Computed values

formula & space group & system & method & remark & result & experiment \\
\hline
Al1 Cl3 & C2/m & - & r2SCAN & - & volume 23.3 Å³/atom & volume 22.09 Å³/atom (diffraction) \\
Mg2Si & Fm-3m & - & vdW-DF3-opt2 & without LO-TO splitting & top optical phonon 276 cm-1 & highest zone-centre phonon 266.9 cm⁻¹ (300 K, infrared-active TO mode) \\
V2CAs MAX phase & - & - & r2SCAN & - & volume 11.8 Å³/atom & - \\
As1 Cu1 Pb1 S3 & Pmn2_1 & - & r²SCANh & - & energy of formation -0.42 eV/atom & - \\
GdAlO3 perovskite & - & - & PBE0 & - & elastic constant C33 394 GPa; elastic constant C44 147 GPa; elastic constant C66 162 GPa & - \\
rocksalt HfN & Fm-3m & - & AM05 & - & bulk modulus 293 GPa & bulk modulus 306 GPa (rock salt) \\
Cl1 K1 & - & - & PBE & - & longitudinal speed of sound 3.88 km/s; transverse speed of sound 2.20 km/s; Debye temperature 225 K & longitudinal speed of sound 3.92 km/s (298 K), transverse speed of sound 2.182 km/s (rock salt, 298 K, Hill average from single-crystal elastic constants, ultrasonic pulse), Debye temperature 224 K (from elastic constants) \\
hexagonal close-packed Os & - & - & LDA & - & isotropic shear modulus 290 GPa; isotropic Young's modulus 716 GPa; isotropic Poisson's ratio 0.236; elastic constant C11 821 GPa; elastic constant C12 254 GPa; elastic constant C13 249 GPa & shear modulus 275.2 GPa (single crystal, Hill average of measured single-crystal constants), Young's modulus 675.2 GPa (single crystal, Hill average of measured single-crystal constants), Poisson's ratio 0.25 (hcp, 298 K, annealed), C11 749.5 GPa (single crystal, 300 K), C12 229.9 GPa (single crystal, 300 K), C13 217.8 GPa (single crystal, 300 K) \\
VOCl & Pmmn & - & revTPSS & it relaxed far from the starting structure & energy of formation -1.87 eV/atom & formation enthalpy -138.4 kcal/mol, or -2.001 eV/atom (298 K) \\
rock-salt YS & Fm-3m & - & LDA & - & lattice constant a 5.417 Å & a = 5.466 Å \\
wolframite InTaO4 & P2/c & - & vdW-DF3-opt2 & - & bulk modulus 176 GPa & bulk modulus 179 GPa (powder, X-ray diffraction under pressure) \\
monoclinic double perovskite Sr2YNbO6 & - & - & r2SCAN & - & electronic permittivity 4.23 & - \\
smithsonite (ZnCO3) & R-3c & - & LDA & - & bulk modulus 150 GPa & bulk modulus 124 GPa \\
orthoferrite YFeO3 & - & - & r²SCAN+rVV10 & - & spin moment of Fe 3.79 μB & - \\
Ca2 H2 Mg5 O24 Si8 & C2/m & - & revPBE & - & energy of formation -2.59 eV/atom & formation enthalpy -12320 kJ/mol, or -3.1143 eV/atom (tremolite, 298.15 K) \\
CdCl2-type CoCl2 & R-3m & at the r²SCAN equilibrium geometry & HSE06 & on the structure from r²SCAN, of the electrons alone, at long wavelengths & refractive index 1.81; birefringence 0.225 & refractive index 1.51 (at 630 nm) \\
antifluorite Na2O & - & - & LAK & - & volume 13.7 Å³/atom & volume 14.25 Å³/atom (diffraction) \\
layered LiCoO2 & - & - & PBE & - & isotropic shear modulus 83.0 GPa; isotropic Young's modulus 210 GPa; isotropic Poisson's ratio 0.262; elastic constant C11 344 GPa; elastic constant C12 101 GPa; elastic constant C13 64.5 GPa & shear modulus 80 GPa (pulse-echo ultrasound), Young's modulus 198 GPa (pulse-echo ultrasound), Poisson's ratio 0.24 (pulse-echo ultrasound) \\
GdNi & Cmcm & - & B3LYP & - & lattice constant a 3.766 Å; lattice constant b 10.192 Å; lattice constant c 4.409 Å & a = 3.764, b = 10.329, c = 4.242 Å (diffraction, on the paper's own axes) \\
Ag2In2GeSe6 & Cc & - & revTPSS & - & volume 26.2 Å³/atom & volume 25.76 Å³/atom (diffraction) \\
Nb2CAs MAX phase & - & - & vdW-DF-cx & without LO-TO splitting & top optical phonon 625 cm-1 & - \\
malayaite (CaSnSiO5) & - & - & r²SCAN0 & - & energy of formation -2.78 eV/atom & - \\
α-AgGaO2 & R-3m & - & MS2 & - & bulk modulus 156 GPa & bulk modulus 172 GPa (delafossite, powder, high-pressure X-ray diffraction) \\
hcp Tm & P63/mmc & - & LAK & 4f moments left out & spin moment of Tm 0.37 μB & ordered moment 7 μB (hexagonal, for Tm, neutron diffraction) \\
merenskyite (PdTe2) & - & - & AM05 & - & volume 23.9 Å³/atom & volume 23.90 Å³/atom (113 K, diffraction) \\
Co2TiGa & Fm-3m & - & MS2 & - & energy of formation -0.58 eV/atom & formation enthalpy -217 kJ/mol (give or take 0.027, at 298 K, by direct synthesis calorimetry) \\
C15 HfMo2 & - & - & r²SCAN+rVV10 & - & net moment 0.00 μB/atom & - \\
hashemite (BaCrO4) & - & - & LDA & - & energy of formation -2.70 eV/atom & formation enthalpy -2.4978 eV/atom (298 K) \\
Eu1 K2 Se5 Si1 & P2_1/c & - & r²SCAN0 & - & spin moment of Eu 6.95 μB & - \\
C14 HfAl2 & - & - & PBEsol & - & lattice constant c 8.630 Å & a = 5.25, c = 8.68 Å \\
BeAl2O4 & Pnma & - & PBEsol & - & calculated least direct gap 6.27 eV & band gap 9.0 eV (chrysoberyl, single crystal) \\
Al2 Li3 & R-3m & - & r²SCAN+D3 & - & lattice constant a 4.409 Å; lattice constant c 13.961 Å & a = 4.508, c = 14.259 Å \\